Computed values

According to r²SCAN, Sc4RuNi [No. 97] (external pressure of 4 GPa) has a volume of 19 Å³/atom.

At the N12 level, ZnInPS [No. 160] shows an elastic constant C13 of 39.78 GPa, an elastic constant C33 of 133.8 GPa, an elastic constant C44 of 29.45 GPa, a Poisson's ratio (Hill average) of 0.292, a longitudinal speed of sound in a polycrystal of 5.049 km/s and a transverse speed of sound in a polycrystal of 2.737 km/s.

According to LDA, sodium tetraselenophosphate (Na3PSe4) [No. 31] (remark: doubtful: it includes the strain energy of another functional's geometry) has a formation energy of -0.6 eV/atom.

According to PBEsol, K3NaNb4O12 [Im-3m] (-3.6% biaxial strain in the (111) plane, other dimensions held) (remark: doubtful) has a hole mass (harmonic mean over directions) of 1.419 m_e.

At the PBEsol level, K4Ge4As2SbP [No. 8] shows a hole mass (harmonic mean over directions) of 0.323 m_e.

At the PBEsol level, MnPd5 [Amm2] (-0.75% uniaxial strain along [100]) shows a density of states within about 0.4 eV of the Fermi level of 1.302 states/eV per atom, an energy relative to the unstrained cell of 0.440 meV/atom and a uniaxial stress, positive in tension of -1.437 GPa.

Measurements on Ba2OTe (P4/nmm) find a volume of 31.49 Å³/atom (200 K, diffraction). At the HSE06 level, Ba2OTe [P4/nmm] shows a volume of 32 Å³/atom.

According to r²SCAN, Nb2MoAl12 [Cm] (-1% uniaxial strain along [010]) has a longest distance from Mo to its first shell of neighbours of 2.844 Å and a mean transverse strain of 0.232 %.

At the PET-MAD-S 1.6 (machine-learned potential) level, Cu2B2S3Se [No. 7] (uniaxial strain ε = +1.5% along [100]) shows a volume of 15 Å³/atom.

According to r²SCAN, Ge2SnS3 [No. 164] has a volume of 21 Å³/atom.

According to r²SCAN, Sc4FeZn3 [No. 123] has a bulk modulus of 91 GPa.

According to PBEsol, PuSi [Pnma] has a bulk modulus of 82 GPa.